Crystal	Symmetry	System	Functional	Result	experiment
BaC	C2/m	-	r²SCAN	logarithmic average phonon frequency ω_log in r2SCAN 13.2 meV; λ⟨ω²⟩ (r2SCAN) 337 meV²	-
Zr2OsIrSb2	P-4m2	(101) surface	r²SCAN	E_surf 1.55 J/m^2	-
Hf19N18	R-3	-	r²SCAN	shear modulus μ 160 GPa; modulus of elasticity in tension 401 GPa	-
nitrogen trifluoride (NF₃)	#186	(11-22) surface	r2SCAN+rVV10	E_surf 0.09 J/m^2	-
Lu₂IBr₅	#22	-	DD-r2SCANH with spin-orbit coupling	difference between the lowest direct and fundamental band gaps (E_dir − Eg) in DD-r2SCANH 0.00 eV	-
YScSe₃	#62	-	GGA-PBEsol	cell volume per atom 23.3 Å3/atom	-
MgPtO₃	#148	-	r²SCAN	net spin moment 0.00 μB per atom	-
Heusler CuAuZn₂	-	temperature: 300	self-consistent phonons (a learned potential corrected by r2SCAN, on DFT's structure as the potential relaxed it when warm)	lowest static phonon frequency in the supercell at 300 K (SCPH, r2SCAN-corrected potential) -8 cm^-1; static-limit frequency of the lowest-lying mode that doubles the unit cell, from SCPH at 300 K with a machine-learned potential corrected to the r2SCAN level 21 cm^-1; static SCPH frequency of the lowest zone-center optical mode at 300 K using an r2SCAN-corrected MLIP 101 cm^-1; σ^A (300 K, SCPH, r²SCAN-corrected MLIP, incl. zero-point motion) 0.40; volume at 300 K from SCPH with an r2SCAN-corrected machine-learned potential 14.41 Å3/atom; vibrational free energy at 300 K from SCPH with an r2SCAN-corrected potential -54.1 meV per atom	volume 14.38 Å³/atom (diffraction)
ZnBeTe₂	#33	-	r²SCAN	crystallographic density Dx 5.38 g/cm^3; decomposition energy (negative if stable) 11 meV per atom; cohesive energy Ec 2.96 eV atom⁻¹	-
Mg₃GaAlTe₄	#119	-	HSE06	theoretical energy band gap 0.66 eV	-
ZrRhSn	F-43m	-	r²SCAN	crystallographic density Dx 8.18 g/cm^3; decomposition energy (negative if stable) 49 meV per atom; cohesive energy Ec 5.59 eV atom⁻¹; density of states at the Fermi energy 1.72 per eV per atom	-
Ge₇Te₈	#225	-	r2SCAN+rVV10	shear modulus μ 28 GPa; modulus of elasticity in tension 71 GPa	-